Q: What does r2SCAN meta-GGA give for ordered Si₂.₅Ge₀.₅C₂ (Imm2)?
A: The distance from carbon to the furthest atom in its first coordination sphere is 1.950 Å.

Q: What does DFT (PBEsol) give for CdZnSeTe (R3m)?
A: The atomic volume is 28 A^3/atom.

Task: estimate the r2SCAN meta-GGA result for AuPt₅ (C2/m) (at 16 GPa).
Answer: atomic volume 15 A^3/atom

Q: What does r2SCAN meta-GGA give for HgMn₆Te₇ (I4̄m2)?
A: The atomic volume is 33 A^3/atom.

Task: estimate the AM05 result for CuMoO₄-III (P1̄) (+1% biaxial strain in the (001) plane).
Answer: N(E) within ~0.4 eV of E_F 0.409 states/eV per atom and largest single-site spin moment (m_max) 0.002 μB

Q: What does r2SCAN meta-GGA give for PdNiSi₂ (P4mm)?
A: The N(E) within ~0.2 eV of E_F is 0.267 states/eV per atom and the avg. Fermi velocity v_F is 6.509 10⁵ m/s.

Task: estimate the PET-OMat-S+D3(BJ) (machine-learned potential) result for ordered CuGaS₀.₅Se₁.₅ (P1).
Answer: bulk modulus K 72 GPa

Task: estimate the SevenNet-l3i5 (machine-learned potential) result for TaNi₅ (F4̄3m).
Answer: atomic volume 12 A^3/atom

Task: estimate the SevenNet-0+D3(BJ) (machine-learned potential) result for LiScZr₂O₆ (R3).
Answer: atomic volume 12 A^3/atom

Q: What does MACE-MPA-0 (machine-learned potential) give for TiSTe (I2₁2₁2₁)?
A: The enthalpy of formation is -0.7 eV per atom.

Q: What does r2SCAN meta-GGA give for MnFe₅Pd₂ (Pmmm)?
A: The atomic volume is 13 A^3/atom.

Task: estimate the TPSS result for Ti₃Pt₃GeSi₂ (Imm2).
Answer: atomic volume 17 A^3/atom

Q: What does LDA+U give for CaTiPb₂O₆ (P4mm)?
A: The atomic volume is 13 A^3/atom.

Q: What does DFT (PBEsol) give for GdAuOSe (P4/nmm)?
A: The lowest ω_opt(Γ) (< 0 if imaginary) is -70.53 1/cm.

Task: estimate the r2SCAN meta-GGA result for TiMo₄ (C2/m).
Answer: atomic volume 16 A^3/atom

Task: estimate the HSE06 hybrid DFT result for HfRu₅Si₄ (P4/mmm).
Answer: N(E) within ~0.2 eV of E_F 0.221 states/eV per atom

Q: What does MACE-MPA-0 (machine-learned potential) give for CdAl4As2P2S (Pm) (-1.5% biaxial strain in the (001) plane)?
A: The energy relative to the unstrained structure is 5.044 meV per atom and the mean in-plane stress (negative in compression) is -2.412 GPa.

Task: estimate the MACE-MPA-0 (machine-learned potential) result for AgSn₂Sb₃ (Cm).
Answer: enthalpy of formation 0.1 eV per atom

Q: What does HSE06 hybrid DFT give for PbMoO₄ (I4₁/amd)?
A: The bulk modulus K is 65 GPa.
Experiment gives PbMoO4 (I41/a) a bulk modulus of 72 GPa.

Task: estimate the HSE06 hybrid DFT result for NbPtAg3Pd (C2/m) (remark: doubtful: it includes the strain energy of another functional's geometry).
Answer: E − E(Pm ordering) 12.22 meV per atom

Task: estimate the DFT (PBEsol) result for Zn₂Al (Immm).
Answer: theoretical density 5.822 g/cc, avg. NN distance r_NN 2.711 Å, a 2.810 Å, cell length b 3.931 Å, lattice parameter c 8.146 Å and average nearest-neighbor distance at the 12-coordinate Zn site 2.768 Å

Q: What does PET-OMAD-S (machine-learned potential) give for chalcopyrite CuGaSe₂ (I4̄2d)?
A: The atomic volume is 21 A^3/atom.
In experiments on CuGaSe2 (I-42d), the volume is 21.76 Å³/atom (293 K, diffraction).

Q: What does r2SCAN meta-GGA give for Ti₁₇O₄₇ (P2/m) (remark: doubtful: it includes the strain energy of another functional's geometry)?
A: The enthalpy of formation is -2.2 eV per atom.

Q: What does MACE-MPA-0 (machine-learned potential) give for Cd₃Hg₃Se₅Te (P3m1)?
A: The Hill shear modulus is 13.25 GPa, the E_Hill is 35.66 GPa, the single-crystal elastic constant C11 is 61.10 GPa, the single-crystal elastic constant C12 is 29.67 GPa, the single-crystal elastic constant C13 is 25.06 GPa and the single-crystal elastic constant C33 is 63.82 GPa.

Task: estimate the DFT (PBEsol) result for Cs₂AuRhF₆ (Fm3̄m).
Answer: enthalpy of formation -1.8 eV per atom

Task: estimate the HSE06 hybrid DFT result for CsVN₂ (Fd3̄m).
Answer: Poisson's ratio (Hill) 0.310, polycrystalline longitudinal sound velocity 6.193 km/s, v_t (polycrystal) 3.250 km/s and Debye temperature derived from elastic moduli 415.0 K

Q: What does HSE12s give for ZrV₂WN₂ (Pmma)?
A: The N(E) within ~0.4 eV of E_F is 0.368 states/eV per atom.

Task: estimate the BLYP result for Hf4InGa (C2/m) (remark: doubtful: it includes the strain energy of another functional's geometry).
Answer: enthalpy of formation -0.1 eV per atom

Task: estimate the HSE06 hybrid DFT result for Sr2MnWO6 (P21/c) (+1.6% biaxial strain in the (100) plane) (remark: not the ground state).
Answer: magnetic moment per atom 0.5 μB/atom

Q: What does DFT (PBEsol) give for SrIr₂SiGe (I4mm)?
A: The N(E) within ~0.2 eV of E_F is 0.274 states/eV per atom, the Hill shear modulus is 83.71 GPa, the E_Hill is 203.1 GPa, the single-crystal elastic constant C11 is 262.7 GPa, the single-crystal elastic constant C12 is 96.52 GPa and the single-crystal elastic constant C13 is 62.60 GPa.

Task: estimate the HSEsol result for YMnC2 (Cmcm) (spins up-up-down-down).
Answer: N(E) within ~0.4 eV of E_F 0.208 states/eV per atom and largest single-site spin moment (m_max) 2.321 μB

Q: What does DFT (PBEsol) give for SrNiO₃ (P6₃mc) (-0.75% biaxial strain in the (11-20) plane) (remark: doubtful)?
A: The hole effective mass m_h* harmonically averaged over directions is 3.700 m₀.